Computed values

| compound | symmetry | case | theory | remark | net moment [μB/atom] | measured |
|---|---|---|---|---|---|---|
| Mn3FeNi2 | P4/mmm | +3% biaxial strain in the (110) plane | vdW-DF-cx | doubtful: the cells may be in different spin or electronic states, so their differences needn't come from the stated change | 2.40 | - |
| D022 VPt3 | I4/mmm | +0.75% uniaxial strain along [110] | DFT-r2SCAN | - | 0.26 | unstrained VPt3 (I4/mmm): saturation moment per atom 0.025 μB (4.2 K, high-field magnetization to 150 kOe) |
| CaMnF₆ | R3̄, No. 148 | -4.5% uniaxial strain along [0001] | optB86b-vdW+U | - | 0.38 | - |
| TiCrN₂ | P4/mmm, No. 123 | - | DFT-HSE06 | - | 0.60 | - |